crystal; symmetry; functional; calculated energy gap [eV]; lab value
NaAg7MnGa7O8S8; P1; HSE06; 1.00; -
CuAlCl4; P-42c; HSE06; 4.56; optical gap = 4.39 eV (powder, diffuse reflectance)
Tl2SrSe2; R-3m; HSE06; 1.82; -
LiCdZnInS4; P2/m; HSE06+D3; 2.57; -
K6FeW2O12; C2/m; r²SCANh; 3.25; -
AlSiCN; P3m1; HSE06; 1.99; -
Ba4MnO6; I4/mmm; HSE06; 1.58; -
Y11W12SiO48; P1; r²SCAN+U; 1.47; -
La6Bi8O21; C2/m; r2SCAN; 2.43; -
CdBeTe2; Pca21; HSE06; 2.71; -
CaMg3CdTe5; P21; HSE06; 3.06; -
CaMgTe2; I-42d; HSE06; 3.53; -
InAl2As3; Cc; G0W0 with spin-orbit coupling; 2.15; -
Ag2HgSiSe2S2; C2; HSE06; 1.27; -
HfW3Cl10; C2/m; HSE06; 4.00; -
Sr3Ir; Cmcm; rev-vdW-DF2; 0.00; -
LuGaAs2; P3m1; HSE06 with spin-orbit coupling; 0.52; -
Sn7Ge15IrO44(PO4); P1; r²SCANh; 2.04; -
Rh4GeO8; F-43m; HSE06; 2.33; -
Tl2VO4(AsO4); Amm2; HSE06; 2.59; -
NaLi2Mg6Ga3Te12; P1; r²SCAN+rVV10; 1.12; -
BiGeTe3; P-31m; HSE06; 0.75; -
KSr4GaAs2Te3; P42/m; HSE06; 2.04; -
CaBe2Sb2; P-3m1; HSE06; 0.75; -
TaIrSn; P42/mmc; DD-r²SCANH with spin-orbit coupling; 0.87; TaIrSn (F-43m): optical gap = 2.4 eV (diffuse reflectance)
CsTl(SeH)2; I4/m; G0W0 with spin-orbit coupling; 3.08; -
Y2HfN2; P63/mmc; r2SCAN; 0.00; -
MoSeI; F-43m; r²SCAN+rVV10; 1.16; -
Y5Ni10Cu2; Imm2; r2SCAN; 0.00; -
KLiCdTe2; Cmc21; HSE06; 2.25; -
Cs6Ag3Ta2SbTe12; Fddd; r²SCANh; 1.05; -
BeGe20Si10N40; Pm; HSE06; 4.25; -